Simulation summary

We ran DFT (PBE) on the (10-10) surface plane of Pb2K2Si2O7 [P-3] (slab thickness = 14.9 Å) and found that its average distance from each atom to its closest neighbor is 1.907 Å, its geometric slab thickness excluding atomic radii is 13.68 Å and its minimum nearest-neighbour distance is 1.648 Å.
When the (11-20) surface plane of PtCo [R-3m] (slab thickness = 9.3 Å) is calculated with PET-OMat-S (machine-learned potential), the γ_surf is 2.16 J/m^2.
We ran DFT (PBEsol) on cubic perovskite rubidium manganese fluoride and found that its largest on-site spin moment is 4.377 Bohr magnetons.
When a (100) thin film of iridium oxide (thickness of about 11 Å, with substitution of the outermost O by S) is calculated with DFT (PBE), the workfunction is 5.36 eV.
We ran PBE+U on Ga substituting for Si (Ga(Si)) in Zr3SiO8 [P-43m] (on 1 of 4 sublattice sites) and found that its net spin magnetic moment per cell is 0.993 Bohr magnetons and its largest on-site spin moment is 0.043 Bohr magnetons.
We ran DFT (PBEsol) on C substituting for N (next to 3 Ti and 3 Zr) in HfZrTiN3 [P3m1] (1 in 12) and found that its DOS within ~0.4 eV of EF is 0.326 states/eV per atom.
We ran RPBE+D3+SOC on a (0001) film of Ag (about 10 Å thick, with In for the outermost Ag) (remark: doubtful) and found that its workfunction is 3.67 eV.
When a (100) thin film of Al3Ag (roughly 10 Å in thickness, a {111} face of the cubic parent, outermost aluminum substituted with tin) is calculated with DFT (PBE), the workfunction is 4.00 eV.
We ran r²SCAN+rVV10 on hexagonal GST-147 [P-3m1] and found that its length of lattice vector a is 4.275 Å and its c lattice constant is 24.15 Å. Measurements on GeSb4Te7 (P-3m1) find a = 4.21, c = 23.65 Å (hexagonal).
We ran r2SCAN meta-GGA on the neutral P vacancy (V(P)) (site 3 of 3) in Ga8P3As3Sb2 [Pm] (32-atom supercell) and found that its avg. 1NN radial relaxation around the defect (+ outward, − inward) is -0.069 Å and its largest host-atom relaxation distance is 0.561 Å.
When AlGaInSbAs2 [Pm] is calculated with PET-OMat-S+D3(BJ) (machine-learned potential), the formation energy from the elements is -0.17 eV per atom.
We ran DFT (PBEsol) on a neutral In-on-Al antisite in CdInAlO4 [R3m] (28-atom cell, from the pure elements) and found that its formation enthalpy is 3.73 eV.
When the (001) surface plane of perovskite gadolinium scandate (slab thickness = 10.9 Å) is calculated with DFT (PBEsol), the γ_surf is 1.40 J/m^2.
When a free-standing 2D crystal of orthorhombic tin selenide [Pnma] (2-layer slab) is calculated with DFT-LDA, the conduction band minimum below the vacuum level is 3.86 eV. In experiments on SnSe (orthorhombic (GeS-type, Pnma)), the electron affinity is 4.03 eV ((100) face, photoemission plus optical absorption).
When the (100) surface plane of WGeSi [I4mm] (slab thickness = 6.6 Å) is calculated with WC, the workfunction is 4.74 eV.
We ran PET-MAD-S 1.6+D3(BJ) (machine-learned potential) on Zn4Te3S [P-43m] and found that its highest Γ-point phonon frequency of the simulation cell is 267.0 cm⁻¹ and its mixing energy relative to ZnTe and ZnS in the F-43m structure is 42.25 meV per atom.